Q: What does r²SCAN+rVV10 give for pyrochlore yttrium hafnate?
A: The D_calc is 7.57 g/cm³, the formation energy with respect to competing phases is 35 meV atom⁻¹ and the cohesive energy of the solid is 7.71 eV atom⁻¹.

Q: What does PBEsol ΔSCF, scaled to measurement give for Ca2AlO3Br in P4/nmm?
A: The estimated position of the lowest-energy 4f–5d absorption of trivalent cerium is 3.36 eV.

Task: estimate the rev-vdW-DF2 result for Si24OSe47 in P1.
Answer: theoretical E_gap 1.5 eV

Q: What does r²SCAN+rVV10 give for Hg4CdTeS4 in I-4m2?
A: The degree of elongation of the equilibrium particle shape is 1, the flatness of the minimum-surface-energy crystal shape is 1.29, the relative area of the most exposed facet family in the Wulff construction is 36 %, the weighted surface energy γ̄ (Wulff shape) is 0.32 J/m2, the E_f of a 5 nm nanoparticle is -0.215 eV atom⁻¹ and the sphericity of the equilibrium crystal shape is 0.88.

Q: What does DFT-r2SCAN give for Zn2Si2As3P in C2 (remark: no self-trapped carrier was found)?
A: The self-trapping energy EST of a hole is 0.00 eV.

Task: estimate the r²SCAN+rVV10 result for BiIn2AsS6 in Cm.
Answer: atomic volume 23 A^3/atom

Task: estimate the DFT-r2SCAN result for the CdAlSbSe (01-15) surface in R3m (remark: may be polar).
Answer: surface energy γ 0.7 J/m2

Task: estimate the DFT-r2SCAN result for Pb3O2I2 in Pnma.
Answer: D_calc 7.20 g/cm³, formation energy with respect to competing phases -52 meV atom⁻¹ and cohesive energy of the solid 3.46 eV atom⁻¹

Task: estimate the DFT-r2SCAN result for KPtGe2 in Cmcm.
Answer: atomic volume 23 A^3/atom

Q: What does DFT-r2SCAN give for Ga15Sn8IrO32 in P1?
A: The net spin moment is 0.0 Bohr magnetons per atom.

Q: What does DFT-r2SCAN give for Fe15Pt40In in P1?
A: The K0 is 228 GPa.

Task: estimate the DFT-r2SCAN result for Ti8N7 in Fm-3m.
Answer: formation energy from the elements -1.9 eV atom⁻¹